Calculated properties

Compound & Symmetry & Case & Functional & Volume [Å³/atom] & measured \\
\hline
Cs2GaCl5 & I4mm & - & BLYP & 40.1 & - \\
2H-ScCuO2 & P63/mmc & at 7.5 GPa & r2SCAN meta-GGA & 12.2 & ScCuO2 (P63/mmc) at ambient pressure: volume = 12.74 Å³/atom (290 K, diffraction) \\
CaBi$_{2}$HfO$_{6}$ & R3, no. 146 & -2.4% biaxial strain in the (0001) plane & r2SCAN meta-GGA & 14.6 & - \\
SrCaGe$_{2}$Se$_{4}$ & P2/m, no. 10 & +2.4% biaxial strain in the (001) plane & optB88-vdW & 26.7 & - \\
CoIrSi$_{4}$ & R$\bar{3}$m, no. 166 & - & PET-OMat-S (machine-learned potential) & 14.3 & - \\
InAl$_{2}$N$_{3}$ & Imm2, no. 44 & +2.4% biaxial strain in the (001) plane & PET-MAD-S 1.6 (machine-learned potential) & 12.2 & - \\
LiHgBr$_{3}$ & C2/m, no. 12 & - & PBEsol+D3(BJ) & 26.1 & - \\
Pb2PtSeS2 & C2/c & - & DFT (PBEsol) & 22.8 & - \\
Hf$_{2}$SnS$_{2}$Se$_{4}$ & P3m1, no. 156 & -2% uniaxial strain along [11-20] & r2SCAN+D3(BJ) & 24.3 & - \\
RbSnInBr$_{4}$Cl$_{2}$ & C2, no. 5 & - & r2SCAN meta-GGA & 37.2 & - \\
GaAl$_{3}$AsSb$_{3}$ & P3m1, no. 156 & -1.2% uniaxial strain along [0001] & PBEsol+D3(BJ) & 26.5 & - \\
WTi5C4Si2 & P3m1 & - & DFT (PBEsol) & 11.7 & - \\
Cd$_{3}$Sc$_{3}$As$_{3}$SeS$_{2}$ & Cm, no. 8 & - & HSE06 hybrid DFT & 27.5 & - \\
In$_{4}$Al$_{2}$AsPSb$_{4}$ & C2, no. 5 & at 1 GPa & HSE06 hybrid DFT & 29.6 & - \\
AuCuIn$_{4}$ & I422, no. 97 & - & PET-OMat-S (machine-learned potential) & 21.8 & - \\
LiZrRhSn & F-43m & - & r2SCAN meta-GGA & 16.7 & - \\
Ca2La4Sn2CN & I4/mmm & - & vdW-DF & 27.8 & - \\
Cs$_{2}$Mg$_{2}$Si$_{2}$O$_{7}$ & P$\bar{3}$1m, no. 162 & - & HSE06 hybrid DFT & 12.9 & - \\
Lu$_{2}$Sc$_{4}$Bi$_{3}$Te$_{3}$ & C2/m, no. 12 & - & HSE06 hybrid DFT & 27.0 & - \\
calcium pyrovanadate & P$\bar{1}$, no. 2 & +2% biaxial strain in the (001) plane & r2SCAN meta-GGA & 13.5 & - \\
metallic silver & - & +3% biaxial strain in the (111) plane & r2SCAN meta-GGA & 17.9 & unstrained Ag (Fm-3m): volume = 16.87 Å³/atom (diffraction) \\
MgGeZn$_{2}$O$_{4}$ & Pmm2, no. 25 & - & DFT-LDA & 12.9 & - \\
CoPtNi & Imm2, no. 44 & - & HSE06 hybrid DFT & 13.2 & - \\
RbPbSbBr$_{5}$Cl & P1, no. 1 & - & PET-MAD-S 1.6 (machine-learned potential) & 40.0 & - \\